With RPBE, we obtain for Ta4Ge3C (P-43m, #215) a DOS(EF) of 0.532 states/eV per atom.

Calculations on Cd5S4Se (R3m, #160) (+1.6% isotropic strain within the (10-10) plane) with PBEsol (remark: doubtful: the differences between the cells may be largely numerical noise or rounding) yield a directional harmonic mean hole mass ⟨1/mh*⟩⁻¹ of 0.279 m0.

With PET-OMAD-S (machine-learned potential), we obtain for HfTi3O8 (Cm, #8) (-1.5% isotropic strain within the (001) plane) an E(ε) − E(0) of 5.435 meV per atom and an average in-plane stress (σxx + σyy)/2 (tensile > 0) of -4.568 GPa.

With optB88-vdW, we obtain for MnZnS2 (P-3m1, #164) (remark: not the ground state; without LO-TO splitting) a highest optical phonon frequency at Γ of 284 cm-1.

With PBEsol, we obtain for NaHg3 (Pm-3m, #221) a formation energy from the elements of -0.21 eV atom⁻¹.

Calculations on Sr2HfSnO6 (P4/mbm, #127) with PBE yield a wavenumber of the lowest-lying optical phonon at the Brillouin zone centre (negative if imaginary) of -72.04 cm-1, an average ε∞ of 4.331, a directionally averaged long-wavelength refractive index of 2.081 and a birefringence Δn (ne − no) of 0.037.

With GW (G₀W₀@PBE), we obtain for ScInAl2O6 (P-3m1) (at 3 GPa) a calculated VBM–CBM gap of 4.86 eV.

With GLLB-SC, we obtain for NaAgCl2 (P-3m1, #164) (-0.75% isotropic strain within the (0001) plane) a calculated VBM–CBM gap of 3.48 eV.

When ZnS (P63mc) is measured, the volume is 19.81 Å³/atom (4-layer polytype, diffraction). Calculations on 4H-zinc monosulfide with LDA yield a mean atomic volume of 18.7 A^3/atom.

Calculations on a sheet of HfSSe with LDA yield a valence band maximum below the vacuum level of 5.88 eV.

With PBE, we obtain for beta-Sn (I41/amd) (-2.4% uniaxial strain along [110]) a N(E) within ~0.2 eV of EF of 0.499 states/eV per atom, a mean magnitude of the group velocity on the Fermi surface of 12.36 10⁵ m/s, an E(ε) − E(0) of 3.070 meV per atom and a uniaxial stress (tension positive) of -1.578 GPa.

With PBEsol, we obtain for Mn2FeNi (P4/mmm, #123) (+1.5% isotropic strain within the (100) plane) (remark: doubtful) a unit cell dimension c of 3.550 Å, a density of 8.965 g cm⁻³, an average nearest-neighbor distance of 2.420 Å, a shortest bond length from Mn to its first coordination sphere of 2.420 Å, a longest Mn–X distance (X = first-shell neighbor) of 2.484 Å and a perpendicular strain ε⊥ along the (100) normal of -1.534 %.